{"formula": "V2CAs", "sg": "P63/mmc", "xc": "DFT-LDA", "spin moment per V atom [μB]": 0.00}
{"formula": "fluorite-type SrCl2", "xc": "r2SCAN+D4", "unit-cell edge length a [Å]": 6.969, "experimental value": "a = 6.977 Å (fluorite type)"}
{"formula": "K2Sn2S5", "sg": "C2/c", "xc": "B3LYP", "cell volume per atom [Å3/atom]": 29}
{"formula": "triclinic Ag2Mo2O7", "xc": "B3LYP", "remark": "it relaxed far from the starting structure", "calculated E_gap [eV]": 3.8, "experimental value": "band gap 2.63 eV (diffuse reflectance)"}
{"formula": "brucite Mg(OH)2", "xc": "BEEF-vdW", "remark": "without LO-TO splitting", "highest phonon wavenumber at q = 0 (without LO–TO splitting) [1/cm]": 3824, "experimental value": "highest zone-centre phonon 3696 cm⁻¹ (brucite, powder, FTIR)"}
{"formula": "EuGa2Se4", "sg": "Fddd, No. 70", "xc": "rev-vdW-DF2", "ΔH_f [eV/atom]": -1.0}
{"formula": "KV4O10", "sg": "Cmcm, No. 63", "xc": "vdW-DF-cx", "unit-cell edge length a [Å]": 3.669, "b [Å]": 11.372, "unit-cell edge length c [Å]": 18.886, "experimental value": "a = 3.678, b = 11.612, c = 18.633 Å (diffraction, on the paper's own axes)"}
{"formula": "Ru3Sn7", "sg": "Im-3m, No. 229", "xc": "HSE", "unit-cell edge length a [Å]": 9.327, "experimental value": "a = 9.35 Å (D8f)"}